Simulation summary

- Na2Ti6O13 (space group C2/m): rev-vdW-DF2 a 15.125 Å, b-axis lattice constant 3.739 Å, c 9.221 Å, β 98.83 degrees
- B-type Sm2O3: DFT-PBEsol a 14.116 Å, b-axis lattice constant 3.597 Å, c 8.801 Å, β 99.86 degrees [expt.: a = 14.16, b = 3.621, c = 8.84 Å (powder X-ray diffraction, on the paper's own axes)]
- PbB4O7 (space group Pmn21): vdW-DF-cx a 10.851 Å, b-axis lattice constant 4.461 Å, c 4.253 Å [expt.: a = 10.86, b = 4.463, c = 4.251 Å (293 K, diffraction, on the paper's own axes)]
- YAuGe (space group P63mc): vdW-DF-cx a 4.422 Å, c 7.228 Å [expt.: a = 4.41, c = 7.309 Å (diffraction)]
- VMoO5 (space group P4/n): DFT (LDA) a 6.574 Å, c 4.085 Å [expt.: a = 6.608 Å]
- cubic GaP: AM05 a 5.448 Å [expt.: a = 5.449 Å (300 K)]
- chalcopyrite AgAlS2 (space group I-42d): MS2 a 5.715 Å, c 10.342 Å [expt.: a = 5.707, c = 10.28 Å (chalcopyrite, 298 K)]
- MnAl2O4 spinel (space group Fd-3m): hybrid DFT (HSE06) a 8.192 Å [expt.: a = 8.28 Å (spinel)]
- L12 YPd3: RPBE a 4.170 Å [expt.: a = 4.068 Å (diffraction)]
- tetragonal TlInTe2 (space group I4/mcm): rev-vdW-DF2 a 8.530 Å, c 7.243 Å [expt.: a = 8.48, c = 7.189 Å (tetragonal TlSe-type (B37), powder, X-ray diffraction)]
- MoSi2-type Hf2Cu (space group I4/mmm): revTPSS a 3.140 Å, c 11.001 Å [expt.: a = 3.17, c = 11.133 Å (diffraction)]
- MnIrSn (space group F-43m): vdW-DF-cx a 6.077 Å [expt.: a = 6.182 Å (diffraction)]
- Nb5Ga3 (space group I4/mcm): DFT-PBEsol a 10.245 Å, c 5.015 Å [expt.: a = 10.301, c = 5.06 Å (diffraction)]
- α-BaZn2As2 (space group Pnma): DFT-PBE a 10.117 Å, b-axis lattice constant 4.283 Å [expt.: a = 10.01, b = 4.246, c = 10.91 Å (diffraction, on the paper's own axes)]
- rock-salt KF: r²SCAN+D4 a 5.306 Å [expt.: a = 5.33 Å]
- β-NbPt3: PBE0 a 4.881 Å, b-axis lattice constant 5.548 Å, c 9.312 Å, β 100.74 degrees [expt.: b = 5.537 Å (on the paper's own axes)]